Calculated properties

crystal; space group; case; lab value; functional; remark; result
tetragonal ReCsO4; I4_1/amd; -; -; PBEsol; -; electron effective mass m* 2.16 m_0
SnPbY6; P4/mmm; -; -; SevenNet-l3i5 (machine-learned potential); -; atomic volume 29 Å³ per atom
Sc4O4TeSe; Cmmm; -; -; r2SCAN; -; "volumetric mass density 4.791 g/cm^3; average nearest-neighbor distance 2.314 angstrom; a 5.190 angstrom; lattice constant b 11.59 angstrom; c 5.190 angstrom; average Sc-site bond length (4 nearest neighbors) 2.089 angstrom"
W2HfS3Se3; -; sheet; -; vdW-DF; doubtful; EA 5.4 eV
fluorite CaF2; -; -; optical gap = 11.11 eV (single crystal, synchrotron normal-incidence reflectance); HSE06@PBE; -; computed bandgap 9.5 eV
GeSiC2; P3m1; +2% biaxial strain in the (0001) plane; -; r2SCAN; -; atomic volume 12 Å³ per atom
alpha-Si3N4; -; +1.8% shear strain between [0001] and [1-100]; -; GFN1-xTB (tight binding); doubtful; hole effective mass (harmonic mean over directions) 2.510 m_0
Co2Sr2O5; P4/mmm; -; -; PBE; -; "a 5.527 angstrom; c 3.682 angstrom; volumetric mass density 5.509 g/cm^3; average nearest-neighbor distance 2.021 angstrom"